Simulation summary

According to DFT-PBEsol, germanium disulfide in Fdd2, No. 43 (remark: without LO-TO splitting) has a highest-frequency Γ mode without LO–TO splitting of 428 cm⁻¹. According to PET-OMat-S (machine-learned potential), BePb3S4 in C2/m, No. 12 (remark: without LO-TO splitting) has a highest-frequency Γ mode without LO–TO splitting of 944 cm⁻¹. According to DFT-PBEsol, TaCoGe in P4/nmm, No. 129 (+1.5% axial strain in the [001] direction) has an electronic DOS in a window of about ±0.2 eV centered on the Fermi energy of 0.439 states/eV per atom, a strain energy per atom of 2.830 meV atom⁻¹ and a uniaxial tensile stress (negative in compression) of 4.473 GPa. At the DFT-r2SCAN level, thortveitite (scandium disilicate) (under biaxial strain of +1.5% in the (100) plane) shows an a-axis length of 6.450 angstrom, a lattice constant b of 8.627 angstrom, a lattice constant c of 4.759 angstrom, a ρ of 3.328 g cm⁻³, a mean nearest-neighbour distance of 1.714 angstrom and a min. O–1NN distance of 1.611 angstrom. In the lab, Sc2Si2O7 (C2/m) shows a = 6.505, b = 8.501, c = 4.68 Å (295 K, powder X-ray diffraction, on the paper's own axes). In the lab, unstrained Sc2Si2O7 (C2/m) shows a density of 3.39 g/cm³.